Q: What does WC give for the (100) surface of NiCoCaAs2 (I-4m2, No. 119) (t_film = 4.0 Å)?
A: The electronic density of states near the Fermi level (within about 0.2 eV) is 0.631 states/eV per atom.

Q: What does revTPSS give for CuZnS4 (P21/c) (remark: doubtful: it includes the strain energy of another functional's geometry)?
A: The E_f is -0.22 eV per atom.

Q: What does DFT (PBEsol) give for the (110) surface of Si2N2O (Cmc2_1, No. 36) (t_film = 9.4 Å)?
A: The surface formation energy is 1.93 J m-2.

Q: What does DFT (LDA) give for the (11-20) surface of Al2GaCaAs (P3m1, No. 156) (t_film = 8.5 Å)?
A: The ionization potential is 3.94 eV.

Q: What does PBE0@PBE give for an isolated sheet of GeS (R3m, No. 160) (thickness 1 layer) (remark: doubtful)?
A: The ionization potential is 7.42 eV.
When GeS (orthorhombic (GeS-type, Pnma)) is measured, the ionisation energy is 5.7 eV (photoemission).

Task: estimate the DFT (LDA) result for a neutral K interstitial in K2NaCl3 (P-3m1) (under -1.2% of biaxial strain in the (0001) plane ({111} on the underlying cubic axes), 24-atom cell, from the pure elements) (remark: doubtful: it includes the strain energy of another functional's geometry).
Answer: defect formation enthalpy ΔHf 1.03 eV

Task: estimate the DFT (PBE) result for Ni replacing Sn in cubic SnSrO3 (1 out of 8).
Answer: cell length a 4.074 Å, avg. dopant–NN distance (6 neighbors) 1.948 Å and per-atom volume change ΔV/V0 -2.458 %

Task: estimate the PET-OMAD-S (machine-learned potential) result for W2TaZrSi8 (C222, No. 21).
Answer: mean atomic volume 14.2 Å³ per atom

Q: What does PET-OMat-S (machine-learned potential) give for Sc2InAlN4 (R-3m)?
A: The second-order elastic constant C44 is 92.26 GPa, the isotropic Poisson ratio (VRH) is 0.265, the aggregate compressional wave velocity VP is 7.960 km s⁻¹, the transverse wave speed cT in a polycrystalline solid is 4.501 km s⁻¹ and the Debye characteristic temperature from elastic data is 667.5 K.

Task: estimate the DFT (PBEsol) result for a (10-10) film of AuS (about 10 Å thick, with O for the outermost S).
Answer: mean NN distance 2.254 Å, vertical distance between the top and bottom atoms 7.406 Å and nearest-neighbour distance from a substitution site to the rest of the slab 1.997 Å

Q: What does PBE+D3(BJ) give for ordered In0.5Ga0.5S0.25Se0.75 (Cm, No. 8)?
A: The CBM effective mass is 0.10 mₑ.

Task: estimate the DFT (PBEsol) result for Ca4PSbO (I4mm).
Answer: CBM effective mass 0.24 mₑ